First-principles data

Task: estimate the rev-vdW-DF2 result for the (101) surface of Pt2Si (I4/mmm) (6.6 Å film).
Answer: work function Φ 5.27 eV
In the lab, Pt2Si (I4/mmm) shows a work function of 5.6 eV.

Task: estimate the HSE06 hybrid DFT result for the (110) tetragonal Ga$_{2}$SbBi surface (No. 122) (4.5 Å film).
Answer: IP 4.95 eV

Task: estimate the DFT-LDA result for cubic CrSi (chromium silicide) (No. 198).
Answer: mean density of states in a window of roughly ±0.4 eV centred on E$_{F}$ 0.979 states/eV per atom

Q: What does PET-MAD-S 1.6 (machine-learned potential) give for monoclinic Zn$_{3}$CdS$_{2}$SeTe (No. 8)?
A: The bulk modulus is 58 GPa.

Q: What does DFT (PBEsol) give for Ta$_{2}$GaC MAX phase (No. 194)?
A: The a is 3.093 Å, the unit-cell parameter c is 13.48 Å, the calculated density is 13.19 g/cm^3, the mean nearest-neighbor separation is 2.322 Å and the minimum nearest-neighbour distance is 2.165 Å.
As measured, Ta2GaC (P63/mmc) has a = 3.104, c = 13.57 Å (cell quoted from ICSD 617926) and a density of 13.01 g/cm³ (X-ray diffraction).

Q: What does r2SCAN meta-GGA give for the (010) brookite TiO$_{2}$ surface (No. 61) (13.9 Å film)?
A: The calculated band gap is 2.62 eV.
Experiment gives bulk TiO2 (brookite, Pbca) a band gap of 3.2 eV.

Task: estimate the r²SCAN+D3(BJ) result for the (110) chalcopyrite CuGaSe$_{2}$ surface (6.0 Å film).
Answer: IP 5.47 eV

Q: What does MACE-MPA-0 (machine-learned potential) give for hexagonal LiS (lithium sulfide) (No. 194)?
A: The maximum zone-centre phonon frequency ω$_{max}$ of the modelled cell is 412.6 cm-1.

Q: What does AM05 give for the (010) face of orthorhombic TlVO$_{3}$ (thallium vanadium oxide) (No. 57) (16.4 Å film)?
A: The IP is 6.69 eV.

Task: estimate the PBE0@PBE result for the (010) orthorhombic ordered Sn$_{0.5}$Si$_{0.5}$O$_{2}$ surface (No. 65) (6.4 Å film).
Answer: calculated band gap 4.09 eV

Q: What does DFT (PBEsol) give for the (001) monoclinic TiGeSi surface (No. 15) (4.4 Å film)?
A: The mean density of states in a window of roughly ±0.2 eV centred on E$_{F}$ is 0.764 states/eV per atom.

Q: What does DFT (PBEsol) give for monoclinic ZrSn$_{3}$AsTe$_{7}$ (No. 8) (far pair) (remark: doubtful)?
A: The pair interaction energy E$_{int}$ (negative values indicate attraction) is -0.007 eV.

Q: What does PET-MAD-S 1.6 (machine-learned potential) give for the point defect Pt$_\text{Li}^{×}$ in rhombohedral LiPtF$_{6}$ (lithium platinum fluoride) (No. 148) (32-atom cell, from the pure elements)?
A: The ΔE$_{f}$ is 3.12 eV.

Task: estimate the DFT (PBEsol) result for the (100) orthorhombic ordered Zr$_{0.5}$Ti$_{0.5}$O$_{2}$ surface (No. 31) (5.8 Å film).
Answer: IP 7.54 eV

Task: estimate the GFN1-xTB (tight binding) result for trigonal Sn$_{5}$SiGe$_{6}$ (No. 157).
Answer: bulk modulus 68 GPa

Q: What does r2SCAN meta-GGA give for the (100) face of tetragonal LuNi$_{2}$Ge$_{2}$ (lutetium nickel germanide) (No. 139) (8.1 Å film)?
A: The work function Φ is 4.41 eV.